Calculations on Sb_Te (site 3 of 3) in Mg4STe3 (No. 156) (1/12 substitution) with PBE yield a lattice constant a of 4.444 Å, a c of 14.68 Å, a mean dopant–neighbour distance over the 4 closest atoms of 2.808 Å and a volumetric strain based on volume per atom of 0.028 %.
With PBE+D3(BJ), we obtain for I substituting for Se (site 3 of 4) in Ta3NbSe8 (P-6m2) (4.17% I) a lattice constant a of 3.434 Å, a c of 24.75 Å, a mean dopant–neighbour distance over the 3 closest atoms of 2.814 Å and a volumetric strain based on volume per atom of 1.683 %.
Calculations on Ga substituting for Zn in ZnCl2 (P42/nmc) (1 in 8) with PBE+D3(BJ) yield a lattice constant a of 3.711 Å, a c of 10.69 Å, a mean dopant–neighbour distance over the 4 closest atoms of 2.449 Å and a volumetric strain based on volume per atom of 2.112 %.
Calculations on Cu substituting for Mg in MgZn3O4 (P3m1) (1 in 4) with r²SCAN yield a lattice constant a of 3.252 Å, a c of 10.35 Å, a mean dopant–neighbour distance over the 4 closest atoms of 1.980 Å and a volumetric strain based on volume per atom of -0.085 %.
Calculations on MoHfN2O2 (No. 12) with r²SCAN yield a lattice constant a of 12.95 Å, a unit cell dimension b of 3.915 Å, a c of 6.834 Å, a calculated density of 6.703 g cm⁻³, an average distance from each atom to its closest neighbor of 1.910 Å and a conventional unit-cell parameter β of 107.0 degrees.
Calculations on tetragonal tungsten disilicide (No. 139) ((001) biaxial strain, ε∥ = -3.6%) with PBEsol yield a lattice constant a of 3.089 Å and a c of 7.941 Å. Experiment gives unstrained WSi2 (C11b, I4/mmm) a = 3.2, c = 7.81 Å.
With PBEsol, we obtain for rutile germanium dioxide a lattice constant a of 4.421 Å and a c of 2.883 Å. In the lab, it shows a = 4.396 Å (298 K, X-ray powder diffraction).
With r²SCAN, we obtain for Nb_Ti in a sheet of SnTi3S8 (1/9 substitution) a lattice constant a of 7.040 Å, a thickness between the outermost atoms of 2.858 Å, a mean dopant–neighbour distance over the 6 closest atoms of 2.470 Å and a relative variation of the area per atom of 0.916 %.
Calculations on β-ZrSi (Cmcm) with PBEsol yield a lattice constant a of 3.728 Å, a unit cell dimension b of 9.879 Å, a c of 3.743 Å, a calculated density of 5.749 g cm⁻³, an average distance from each atom to its closest neighbor of 2.577 Å and a minimum distance between any two atoms of 2.431 Å. As measured, it has a = 3.764, b = 9.917, c = 3.748 Å (diffraction, on the paper's own axes). As measured, ZrSi (phase not stated) has a density of 5.5 g/cm³.
With PBEsol, we obtain for tetramanganese nitride (No. 221) a lattice constant a of 3.685 Å. Experimentally, it has a = 3.857 Å (perovskite).
With PBE, we obtain for CdY4As4S (No. 160) a lattice constant a of 4.520 Å, a c of 55.30 Å, a calculated density of 4.072 g cm⁻³, an average distance from each atom to its closest neighbor of 2.718 Å and a minimum distance between any two atoms of 2.615 Å.
Calculations on a sheet of NbSe2 (under +2.4% of biaxial strain in its plane) with PBEsol yield a lattice constant a of 3.503 Å and a thickness between the outermost atoms of 3.289 Å.
With r²SCAN, we obtain for Zn4Cd4Mg2TeS9 (No. 160) (distant dopant pair) a lattice constant a of 8.048 Å, a c of 49.90 Å and a shortest Te–Te distance of 6.640 Å.
With PBEsol, we obtain for Al2ScAs3 (No. 187) a lattice constant a of 3.742 Å and a c of 9.265 Å.
With PBEsol, we obtain for Sc4C3N (No. 221) a lattice constant a of 4.597 Å.
Calculations on As substituting for C (next to 4 Si) in WSiC2 (P3m1) (under -0.5% of biaxial strain in the (0001) plane (on the ordered crystal's own axes), 1 in 16) with PBEsol yield a lattice constant a of 3.077 Å, a c of 11.33 Å, a mean dopant–neighbour distance over the 4 closest atoms of 2.252 Å and a volumetric strain based on volume per atom of 1.857 %.
With PBEsol, we obtain for Cl_F in villiaumite (sodium fluoride) (1/16 substitution) a lattice constant a of 4.708 Å, a mean dopant–neighbour distance over the 6 closest atoms of 2.529 Å and a volumetric strain based on volume per atom of 5.275 %.
With r²SCAN, we obtain for Cl_S (site 4 of 5) in Ba4Se3S5 (No. 1) (1/15 substitution) a lattice constant a of 4.860 Å, a unit cell dimension b of 9.224 Å, a c of 9.564 Å, an average nearest-neighbor distance at the doped site of 2.879 Å and a volumetric strain based on volume per atom of -0.025 %.
With r²SCAN, we obtain for Sr2HfSnO6 (C2/m) a lattice constant a of 9.943 Å, a unit cell dimension b of 5.755 Å and a c of 5.781 Å.
Calculations on In substituting for Si (site 1 of 2) in 6R-CaSi2 (R-3m) (1 in 16) with r²SCAN yield a lattice constant a of 3.915 Å, a c of 30.56 Å, a mean dopant–neighbour distance over the 3 closest atoms of 2.541 Å and a volumetric strain based on volume per atom of 3.092 %.
With PBE+D3(BJ), we obtain for PtSn2S6 (No. 164) a lattice constant a of 3.631 Å and a c of 16.42 Å.
Calculations on Ga_Ge in SiGe2N4 (No. 122) (1/8 substitution) with r²SCAN yield a lattice constant a of 6.752 Å, a c of 6.617 Å, a mean dopant–neighbour distance over the 4 closest atoms of 1.913 Å and a volumetric strain based on volume per atom of 0.842 %.
Calculations on a film, in (0001) orientation, of Al3Cu2 (~10 Å thick) with PBEsol yield a lattice constant a of 4.091 Å, an average distance from each atom to its closest neighbor of 2.483 Å and a thickness between the outermost atoms of 8.502 Å.
With PBE, we obtain for N_O in anatase titanium dioxide (12.5% N doping, +2.4% biaxial strain in the (001) plane) a lattice constant a of 3.894 Å, a c of 9.459 Å, a mean dopant–neighbour distance over the 3 closest atoms of 2.021 Å and a volumetric strain based on volume per atom of 0.733 %.